Computed values

Q: What does DFT-PBEsol give for HfTi2VO8 in P2, no. 3?
A: The cell volume per atom is 11.8 A^3/atom.

Q: What does PET-OMAD-S (machine-learned potential) give for beta-tungsten diphosphide?
A: The cell volume per atom is 14.5 A^3/atom.
In the lab, WP2 (Cmc21) shows a volume of 14.64 Å³/atom (diffraction).

Task: estimate the DFT-PBEsol result for TaWMoSi6 in Fmm2.
Answer: cell volume per atom 13.7 A^3/atom

Task: estimate the DFT-PBE result for sodium aluminum dioxide (NaAlO2) in P41212, no. 92.
Answer: cell volume per atom 12.9 A^3/atom